DFT results

Compound & Space group & System & Theory & Remark & Result & expt. \\
\hline
PtAgCu & No. 107 & - & SOGGA11 & - & DOS near E_F (about ±0.2 eV) 0.414 states/eV per atom & - \\
Co4HfZrSi4 & No. 65 & - & r²SCAN & - & formation energy from the elements -0.73 eV/atom & - \\
YPd3Al2 & No. 191 & - & GGA-PBEsol & - & DOS near E_F (about ±0.2 eV) 0.465 states/eV per atom; Hill-averaged shear modulus G_H 70.13 GPa; E_VRH 179.8 GPa; C11 228.9 GPa; C12 73.94 GPa; C13 94.00 GPa & - \\
ordered In0.5Ga0.5Te & No. 123 & under 6 GPa & r²SCAN & - & unit-cell edge length a 4.159 Å; unit cell dimension c 5.858 Å; theoretical density 7.206 g/cc; mean nearest-neighbor separation 2.929 Å; shortest Ga nearest-neighbour distance 2.929 Å; maximum first-shell bond length around gallium 2.941 Å & - \\
Al4NPSbAs & No. 82 & - & r²SCAN & - & hole conductivity effective mass (directional harmonic mean) 0.819 mₑ & - \\
NiAs-type AuSn & - & under uniaxial strain of -0.5% in the [0001] direction & GAM & - & atomic volume 25.9 Å^3/atom & unstrained AuSn (P63/mmc): volume = 22.35 Å³/atom (diffraction) \\
K2ZnPbO4 & No. 10 & fixed K2CdPbO4 cell & SevenNet-l3i5 (machine-learned potential) & - & lowest zone-centre optic mode frequency (negative when imaginary) 50.79 cm^-1 & - \\
CsCu3SSe & No. 156 & - & GGA-PBEsol & - & C13 14.18 GPa; C33 20.48 GPa; C44 15.46 GPa; Voigt-Reuss-Hill Poisson ratio ν_VRH 0.282; polycrystalline longitudinal sound velocity 2.692 km s⁻¹; isotropic aggregate V_S 1.483 km s⁻¹ & - \\
CsSn2F5 & I4/mmm & - & WC & - & hole conductivity effective mass (directional harmonic mean) 0.941 mₑ; Hill-averaged shear modulus G_H 16.48 GPa; E_VRH 43.20 GPa; C11 107.3 GPa; C12 35.75 GPa & - \\
CsRbAs2F8 & No. 5 & - & PBEsol+D3(BJ) & doubtful: it includes the strain energy of another functional's geometry & formation energy from the elements -2.41 eV/atom & - \\
Ag2HgSbTe4 & I-42m & - & r2SCAN+SOC & - & atomic volume 34.7 Å^3/atom & - \\
BeCu2SiSe4 & No. 121 & - & r²SCAN & - & theoretical density 5.056 g/cc; mean nearest-neighbor separation 2.311 Å; unit-cell edge length a 5.312 Å; unit cell dimension c 11.18 Å; average Si-site bond length (4 nearest neighbors) 2.318 Å & - \\
ordered Sr0.75Ca0.25Br2 & No. 139 & under uniaxial strain of +3% in the [001] direction & EV93 & - & calculated band gap E_g 4.69 eV & - \\
Ti2Rh6B & Fm-3m & - & HSE & - & atomic volume 13.2 Å^3/atom & - \\
K2NaAg3Sb2 & R-3m & - & r²SCAN & - & formation energy from the elements -0.35 eV/atom & - \\
FeCoS2 & No. 115 & - & r²SCAN & - & DOS near E_F (about ±0.4 eV) 0.485 states/eV per atom & - \\
La3Sb2Se & No. 164 & - & GGA-PBEsol & - & DOS near E_F (about ±0.2 eV) 0.368 states/eV per atom; Hill-averaged shear modulus G_H 33.85 GPa; E_VRH 86.08 GPa; C11 106.3 GPa; C12 33.54 GPa; C13 49.71 GPa & - \\
CuInSiS4 & No. 82 & biaxial ε_∥ = -1%, (001) plane & r2SCAN+D4 & without LO-TO splitting & highest Γ-point phonon frequency 524 cm^-1 & - \\
NiAu8 & I4/mmm & - & HSE & - & atomic volume 16.8 Å^3/atom & - \\
TiMo5 & No. 65 & - & r2SCAN+SOC & - & DOS near E_F (about ±0.2 eV) 0.444 states/eV per atom & - \\
Pt3SiGe4 & No. 160 & - & HLE17 & - & DOS near E_F (about ±0.2 eV) 0.395 states/eV per atom & - \\
ZrIr2Pd & No. 123 & fixed ZrIr2Ni cell & BEEF-vdW & - & DOS near E_F (about ±0.2 eV) 0.665 states/eV per atom; average electron speed at the Fermi level 4.836 10⁵ m/s; directionally averaged bare plasma frequency 5.674 eV; ħω_p,ab 5.920 eV; Drude ħω_p (c-axis component) 5.145 eV; ρ_0λ averaged over transport directions 8.854 10⁻¹⁶ Ω m² & - \\
AlBAs2 & R3m & at 15 GPa & r²SCAN & without LO-TO splitting & highest Γ-point phonon frequency 735 cm^-1 & - \\
Nb3Ti2Mo4 & No. 164 & - & GGA-PBEsol & - & room-temperature resistivity 26.3 uOhm cm & - \\
ordered Ba0.5Sr0.5Ga & No. 123 & - & PET-MAD-S 1.6 (machine-learned potential) & - & formation energy from the elements -0.42 eV/atom & - \\
KInC2O6 & R-3 & +1.6% biaxial strain in the (0001) plane & r2SCAN+D3(BJ)-ATM & - & E_strained − E_unstrained 2.305 meV per atom; mean in-plane normal stress in the tension-positive convention 1.792 GPa & - \\
GaAl2Sb3 & Immm & - & r²SCAN & - & lowest zone-centre optic mode frequency (negative when imaginary) 41.19 cm^-1 & - \\
LuScO4 & No. 8 & - & GGA-PBEsol & - & average Sc-site bond length (7 nearest neighbors) 2.185 Å & - \\
La2PdZnO6 & No. 148 & - & r²SCAN & without LO-TO splitting & highest Γ-point phonon frequency 634 cm^-1 & - \\
La2Sc2AlN5 & No. 160 & - & PET-OMat-S (machine-learned potential) & without LO-TO splitting & highest Γ-point phonon frequency 579 cm^-1 & - \\
Cr6O & P-31m & - & PET-OMAD-S (machine-learned potential) & - & C44 65.08 GPa; Voigt-Reuss-Hill Poisson ratio ν_VRH 0.384; polycrystalline longitudinal sound velocity 6.887 km s⁻¹; isotropic aggregate V_S 2.991 km s⁻¹; Debye temperature from elastic constants 457.4 K & - \\
HfZr2TiO8 & No. 111 & - & vdW-DF3-opt2 & - & calculated direct band gap 3.458 eV & - \\